triclinic BiInRb<sub>2</sub>BrCl<sub>5</sub> [P1] by DFT (PBEsol) → CBM effective mass 0.43 m_0
zinc gallate spinel by hybrid DFT (HSE06) → unit-cell parameter a 8.336 angstrom, density 6.165 g/cm3, nearest-neighbor distance averaged over all atoms 1.980 angstrom, shortest Ga nearest-neighbour distance 1.990 angstrom, maximum distance from Ga to its first-shell neighbors 1.990 angstrom [observed: a = 8.34 Å (H1_1 (spinel type), diffraction), density 6.15 g/cm³]
HgSnS2 [P63mc] by r²SCAN+rVV10 → directionally averaged hole effective mass (harmonic mean) 0.954 m_0
SrCaNCl [R3m] by DFT (PBEsol) → computed bandgap energy 1.99 eV
In4GaAs3Sb2 [R3m], +1% biaxial strain in the (11-20) plane by r²SCAN+rVV10 → computed bandgap energy 0.00 eV
orthorhombic InCs<sub>2</sub>As [Amm2] by DFT (PBEsol) → bulk modulus B<sub>0</sub> 14 GPa
trigonal Sn<sub>2</sub>SrTe<sub>3</sub> [P-3m1] by rev-vdW-DF2 → atomic volume 35.0 Å³ per atom
monoclinic NbLaCa<sub>2</sub>O<sub>6</sub> [C2/m] by DFT (r2SCAN) → atomic volume 14.3 Å³ per atom
trigonal ordered InP<sub>0.5</sub>As<sub>0.25</sub>Sb<sub>0.25</sub> [P3m1], under 1 GPa by DFT (r2SCAN) → ΔV/V<sub>0</sub> -1.674 %
tetragonal ZnPd<sub>2</sub>Ir [I4/mmm] by DFT (PBEsol) → directionally averaged resistivity–mean free path product 9.444 10⁻¹⁶ Ω m², ab-plane ρ × λ 7.919 10⁻¹⁶ Ω m², c-axis resistivity–mean free path product 15.36 10⁻¹⁶ Ω m², polycrystalline Poisson's ratio ν (Hill average) 0.354, longitudinal wave velocity of the polycrystalline aggregate 4.774 km s⁻¹, shear sound speed (polycrystalline) 2.268 km s⁻¹
Na2LiTaS4 [P-42m] by DFT (PBEsol) → bulk modulus B<sub>0</sub> 10 GPa
Nb2Fe3Sn2 [R3m] by MACE-MPA-0 (machine-learned potential) → formation energy from the elements -0.11 eV atom⁻¹
tetragonal GaCa<sub>3</sub>N<sub>3</sub> [P4/mmm] by DFT (PBEsol) (remark: without LO-TO splitting) → highest-frequency Γ mode without LO–TO splitting 802 1/cm
PdF3 [R-3c] by optB88-vdW → atomic volume 12.8 Å³ per atom [observed: volume 12.78 Å³/atom (diffraction)]
orthorhombic PdPtRhHf [Pmmm] by rSCAN (remark: doubtful: it includes the strain energy of another functional's geometry) → formation energy from the elements -0.95 eV atom⁻¹
La2PtSe [R-3m] by DFT (PBEsol) → formation energy from the elements -1.48 eV atom⁻¹
Hg2Mg2Se3Te [P-4m2], +0.8% biaxial strain in the (100) plane by DFT (PBEsol) → atomic volume 29.1 Å³ per atom
monoclinic CdSbP [C2], uniaxial strain ∥ [100]: +0.5% by MACE-MPA-0 (machine-learned potential) → min. optical phonon freq. at Γ (imag. as negative) 36.57 1/cm
rhombohedral NbTi<sub>7</sub>C<sub>4</sub> [R3m] by DFT (r2SCAN) → density of states N(E) averaged over approximately E<sub>F</sub> ± 0.4 eV 0.549 states/eV per atom
tetragonal SnSrN [P4/nmm] by hybrid DFT (HSE06) → formation energy from the elements -0.41 eV atom⁻¹
tetragonal TiHf<sub>3</sub>CN<sub>2</sub> [I4mm] by SG4 → atomic volume 12.7 Å³ per atom
monoclinic ordered CsK<sub>1.5</sub>Na<sub>0.5</sub>H<sub>2</sub>Cl [C2] by DFT (PBEsol) → atomic volume 29.5 Å³ per atom
NbGa [P21/m] by hybrid DFT (HSE06) → density of states N(E) averaged over approximately E<sub>F</sub> ± 0.4 eV 0.220 states/eV per atom
trigonal GaIn<sub>2</sub>PAs<sub>2</sub> [P3m1] by DFT (r2SCAN) → CBM effective mass 0.03 m_0
InAsO4 [I41/a] by WC → atomic volume 11.1 Å³ per atom
YAl [Pm-3m] by hybrid DFT (HSE06) → atomic volume 23.2 Å³ per atom
tetragonal AlNbZr [I4/mmm] by r²SCAN+SOC → atomic volume 19.4 Å³ per atom
chalcopyrite ZnSiP2 [I-42d], -3% uniaxial strain along [110] by DFT (PBEsol) → min. optical phonon freq. at Γ (imag. as negative) 98.52 1/cm
hexagonal AgBaGe [P-6m2] by DFT (r2SCAN) → electron mean free path (EMFP) at 300 K 3.647 nm
rhombohedral manganese (Mn) [R-3m], ε<sub>biax</sub> = +1% in the (0001) plane by DFT (PBEsol) (remark: without LO-TO splitting) → highest-frequency Γ mode without LO–TO splitting 295 1/cm
monoclinic BaHOAt [C2/m] by DFT (PBEsol) → Hill shear modulus 4.28 GPa, VRH Young's modulus 11.96 GPa, maximum phonon frequency at Γ (simulation cell) 3618 1/cm, polycrystalline Poisson's ratio ν (Hill average) 0.396, longitudinal wave velocity of the polycrystalline aggregate 2.134 km s⁻¹, shear sound speed (polycrystalline) 0.886 km s⁻¹
tetragonal VTaSi<sub>2</sub>As<sub>2</sub> [P4mm] by DFT (r2SCAN) → c-axis resistivity–mean free path product 43.47 10⁻¹⁶ Ω m²